* TaTiV<sub>2</sub>O<sub>8</sub> (Cm): PBEsol density 5.297 g/cm³, mean distance to the nearest neighbour 1.864 Å, lattice constant a 12.32 Å, lattice constant b 3.790 Å, lattice constant c 6.453 Å, β of the conventional cell 107.4 °
* TaW<sub>2</sub>CuAl<sub>7</sub> (Cm): PBEsol density 8.107 g/cm³, mean distance to the nearest neighbour 2.629 Å, lattice constant a 9.288 Å, lattice constant b 3.712 Å, lattice constant c 9.745 Å, β of the conventional cell 102.4 °
* RhCoAl<sub>2</sub> (P4/mmm): PBEsol density 7.266 g/cm³, mean distance to the nearest neighbour 2.499 Å, lattice constant a 2.918 Å, lattice constant c 5.793 Å, mean distance from the Rh site to its 8 nearest neighbours 2.566 Å
* NbPO5 (C2/c): r2SCAN density 3.809 g/cm³, mean distance to the nearest neighbour 1.640 Å, lattice constant a 7.461 Å, lattice constant b 7.388 Å, lattice constant c 7.414 Å, β of the conventional cell 119.5 °
* Ag4SnSe2S2 (P-421m): PBEsol density 6.364 g/cm³, mean distance to the nearest neighbour 2.538 Å, lattice constant a 6.080 Å, lattice constant c 10.90 Å, mean distance from the Sn site to its 4 nearest neighbours 2.548 Å
* InGa<sub>3</sub>NSb<sub>3</sub> (R3m): PBE density 5.675 g/cm³, mean distance to the nearest neighbour 2.327 Å, lattice constant a 8.323 Å, lattice constant c 10.29 Å, mean distance from the N site to its 4 nearest neighbours 2.136 Å
* bcc Fe (Im-3m): PBEsol density 8.562 g/cm³, mean distance to the nearest neighbour 2.414 Å, lattice constant a 2.788 Å, mean distance from the Fe site to its 8 nearest neighbours 2.414 Å [measured: density = 7.9 g/cm³ (α bcc), a = 2.867 Å (α, bcc)]
* IrCoAl<sub>2</sub> (P4/mmm): LDA density 10.44 g/cm³, mean distance to the nearest neighbour 2.481 Å, lattice constant a 2.903 Å, lattice constant c 5.760 Å, mean distance from the Ir site to its 8 nearest neighbours 2.563 Å
* simple cubic antimony, initial space group P21/m: PBEsol density 7.029 g/cm³, mean distance to the nearest neighbour 3.064 Å, lattice constant a 3.064 Å, shortest distance from Sb to another atom 3.064 Å [measured: a = 3.16 Å (diffraction); Sb (alpha (grey), rhombohedral, R-3m): density = 6.68 g/cm³ (298 K)]
* KLaTi<sub>2</sub>O<sub>6</sub> (Pmm2): r2SCAN density 5.140 g/cm³, lattice constant a 3.900 Å, lattice constant b 7.829 Å, lattice constant c 3.912 Å, mean distance from the Ti site to its 6 nearest neighbours 1.963 Å
* PbSnSSe (P4/mmm): r2SCAN density 6.707 g/cm³, mean distance to the nearest neighbour 2.998 Å, lattice constant a 4.239 Å, lattice constant c 6.019 Å, mean distance from the Sn site to its 6 nearest neighbours 3.002 Å
* RbLiTaNbO<sub>6</sub> (R3m): PBEsol density 5.987 g/cm³, mean distance to the nearest neighbour 2.002 Å, lattice constant a 5.621 Å, lattice constant c 14.06 Å, mean distance from the Rb site to its 12 nearest neighbours 2.834 Å
* Ba3Al2ZrO8 (Cm): PBEsol density 6.134 g/cm³, mean distance to the nearest neighbour 2.049 Å, lattice constant a 13.81 Å, lattice constant b 3.742 Å, lattice constant c 7.476 Å, β of the conventional cell 106.3 °
* LiMgF<sub>3</sub> (Pm-3m): PBE density 3.056 g/cm³, mean distance to the nearest neighbour 1.967 Å, lattice constant a 3.633 Å, mean distance from the Mg site to its 12 nearest neighbours 2.569 Å
* Li<sub>4</sub>Co<sub>3</sub>NiO<sub>8</sub> (R-3m): PBEsol density 5.089 g/cm³, mean distance to the nearest neighbour 1.953 Å, lattice constant a 5.651 Å, lattice constant c 13.85 Å, mean distance from the Co site to its 6 nearest neighbours 1.907 Å
* TaCoAl<sub>2</sub> (I4/mmm): PBEsol (remark: not the ground state) density 8.545 g/cm³, mean distance to the nearest neighbour 2.675 Å, lattice constant a 3.783 Å, lattice constant c 7.982 Å, mean distance from the Co site to its 12 nearest neighbours 2.724 Å
* CuAu-ordered AlGaAs2 (P-4m2): PBEsol density 4.489 g/cm³, mean distance to the nearest neighbour 2.455 Å, lattice constant a 4.012 Å, lattice constant c 5.666 Å, mean distance from the As site to its 4 nearest neighbours 2.456 Å
* SbAlP<sub>2</sub> (P-4m2): PBE density 3.456 g/cm³, mean distance to the nearest neighbour 2.474 Å, lattice constant a 4.016 Å, lattice constant c 6.276 Å, mean distance from the Sb site to its 4 nearest neighbours 2.725 Å
* K<sub>2</sub>BiNbO<sub>6</sub> (Fm-3m): PBE density 5.640 g/cm³, mean distance to the nearest neighbour 2.193 Å, lattice constant a 8.246 Å, mean distance from the Bi site to its 6 nearest neighbours 2.128 Å
* InGa<sub>2</sub>N<sub>3</sub> (Imm2): PBE density 6.271 g/cm³, mean distance to the nearest neighbour 1.999 Å, lattice constant a 3.319 Å, lattice constant b 10.00 Å, lattice constant c 4.727 Å, mean distance from the N site to its 4 nearest neighbours 2.044 Å
* cubic perovskite lead metastannate: r2SCAN density 9.171 g/cm³, mean distance to the nearest neighbour 2.207 Å, lattice constant a 4.076 Å, mean distance from the Sn site to its 6 nearest neighbours 2.038 Å [measured: PbSnO3 (phase not stated): density = 8.1 g/cm³]
* Ge2BiSb3S8 (R3m): rev-vdW-DF2 density 4.926 g/cm³, mean distance to the nearest neighbour 2.677 Å, lattice constant a 3.888 Å, lattice constant c 75.40 Å, mean distance from the S site to its first shell of neighbours 2.808 Å
* germanium dioxide (P6<sub>3</sub>/mmc): r2SCAN density 2.788 g/cm³, mean distance to the nearest neighbour 1.717 Å, lattice constant a 5.606 Å, lattice constant c 9.157 Å, mean distance from the Ge site to its 4 nearest neighbours 1.717 Å [measured: GeO2 (tetragonal, P42/mnm): density = 6.239 g/cm³ (298 K)]
* MgZr2N3Br (P4/mmm): PBEsol density 5.521 g/cm³, mean distance to the nearest neighbour 2.242 Å, lattice constant a 3.165 Å, lattice constant c 9.871 Å, mean distance from the Br site to its 6 nearest neighbours 3.041 Å